{"compound": "V2La3N6", "space_group": "I4/mmm", "method": "r²SCAN", "volume [Å³/atom]": 13.8, "measured": "volume 14.01 Å³/atom (diffraction)"}
{"compound": "ordered Cd0.75Zn0.25Se", "space_group": "P-43m", "method": "r2SCAN+rVV10", "volume [Å³/atom]": 26.8}
{"compound": "SrB4O7 (strontium tetraborate)", "space_group": "Pmn2_1", "method": "r²SCAN", "volume [Å³/atom]": 8.4, "measured": "volume 8.42 Å³/atom (diffraction)"}
{"compound": "RuPr6Br10", "space_group": "P-1", "method": "r2SCAN+rVV10", "volume [Å³/atom]": 34.2}
{"compound": "PdBaS2", "space_group": "Cmcm", "method": "r2SCAN+rVV10", "volume [Å³/atom]": 25.3}
{"compound": "Ta2CTeSe", "space_group": "P3m1", "method": "r2SCAN+rVV10", "volume [Å³/atom]": 18.4}
{"compound": "SiAsSe3", "space_group": "R-3", "method": "r2SCAN+rVV10", "volume [Å³/atom]": 25.8}
{"compound": "CdS0.25Se0.75", "space_group": "P63mc", "system": "random alloy", "method": "r2SCAN+rVV10", "volume [Å³/atom]": 27.5}